Computed values

crystal & symmetry & system & theory & remark & average volume per atom [A^3/atom] & experiment \\
\hline
FeAl & Pm-3m & - & LDA & - & 11.1 & volume = 12.32 Å³/atom (diffraction) \\
AlGaMgS$_{2}$SeTe & P1, #1 & (001) plane strained biaxially by -1.6% & HSE06 & - & 25.3 & - \\
Nb6NiAu & Pm-3 & - & rSCAN & - & 17.0 & - \\
Ba$_{3}$Lu$_{4}$O$_{9}$ & R3, #146 & uniaxially strained by +0.75% along [1$\bar{1}$00] & PBEsol & - & 15.9 & unstrained Ba3Lu4O9 (R3): volume = 16.24 Å³/atom (diffraction) \\
La2O2ClI & P4mm & - & mBEEF & doubtful: it relaxed to a cell whose proportions differ from the given one's by over 8% & 24.7 & - \\
CoSi$_{2}$Zr$_{2}$ & C2/m, #12 & uniaxially strained by -1% along [100] & r2SCAN & - & 15.8 & - \\
AsBiHf & P4/nmm, #129 & - & TM & - & 23.1 & - \\
ordered Sn$_{0.5}$Ge$_{1.5}$C & P3m1, #156 & P = 2.5 GPa & HSE06 & - & 16.5 & - \\
CoNiCuSn & Pmmm & - & PBEsol & - & 12.7 & - \\
BaN$_{2}$Se$_{4}$SrTa$_{2}$ & I4mm, #107 & - & r²SCAN+rVV10 & - & 22.1 & - \\
CuNb & P4/mmm, #123 & - & mBEEF & - & 14.5 & - \\
Ni2PdS4 & Cmmm & at 3 GPa & PBEsol & - & 14.5 & - \\